[MACE-MPA-0 (machine-learned potential)] rhombohedral CsCrTe2 (R3m), (0001) in-plane biaxial strain of +0.5%: volume = 34 A^3/atom
[DFT (PBEsol)] monoclinic Sc2TeSe (Cm): volume = 22 A^3/atom
[GAM] orthorhombic Sc3Li4Si4 (Immm): volume = 15 A^3/atom
[DFT-LDA] rhombohedral Ni3In2Sn3 (R-3m): volume = 18 A^3/atom
[DFT (r2SCAN)] tetragonal Ta5Pd2 (I4/mmm): volume = 17 A^3/atom
[DFT (r2SCAN)] triclinic Rb2PdPtO4 (P1): volume = 22 A^3/atom
[DFT (r2SCAN)] V2ZrCo3 (P4/mmm) (remark: doubtful): volume = 13 A^3/atom
[LAK] orthorhombic In4AlP4Sb (Imm2), (001) in-plane biaxial strain of -1.5%: volume = 27 A^3/atom
[hybrid DFT (HSE06)] orthorhombic MgAgZn2S4 (Ama2): volume = 21 A^3/atom
[PET-OMat-S (machine-learned potential)] orthorhombic ReFe2Si3 (Cmmm): volume = 14 A^3/atom
[DFT (r2SCAN)] stannite Cu2ZnSiTe4 (I-42m): volume = 27 A^3/atom
[DFT (PBEsol)] SiO2 (Fd-3m): volume = 17 A^3/atom [observed: volume = 15.04 Å³/atom (diffraction)]
[DFT (PBEsol)] hexagonal La3CoInS7 (P63), FM ordering: volume = 22 A^3/atom [observed: La3CoInS7 (P63): volume = 23.24 Å³/atom (173 K, diffraction)]
[DFT (r2SCAN)] monoclinic Ge3SiC (Cm): volume = 17 A^3/atom
[rVV10] A15 V3Ni: volume = 13 A^3/atom
[PET-MAD-S 1.6 (machine-learned potential)] orthorhombic CuInTe2 (Pmn21): volume = 30 A^3/atom [observed: CuInTe2 (I-42d): volume = 29.33 Å³/atom (diffraction)]
[DFT (r2SCAN)] tetragonal FeCuGa2 (P4/mmm) (remark: doubtful: it relaxed to a cell whose proportions differ from the given one's by over 8%): volume = 13 A^3/atom
[PET-OMat-S (machine-learned potential)] Cd4SSe3 (Cmmm): volume = 23 A^3/atom
[DFT (r2SCAN)] tetragonal V2B (I4/mcm): volume = 10 A^3/atom
[PET-OMAD-S (machine-learned potential)] orthorhombic PbSnTeSe (Pmm2), under uniaxial strain of -0.5% in the [100] direction: volume = 30 A^3/atom
[MACE-MPA-0 (machine-learned potential)] rhombohedral AgAu (R-3m): volume = 18 A^3/atom
[DFT (PBEsol)] orthorhombic Ba3CaO4 (Cmmm): volume = 19 A^3/atom
[vdW-DF] Ga2Sb4N3P3 (P3m1): volume = 23 A^3/atom
[DFT (r2SCAN)] monoclinic MoNbAs3 (C2/m), (100) in-plane biaxial strain of -2.4%: volume = 18 A^3/atom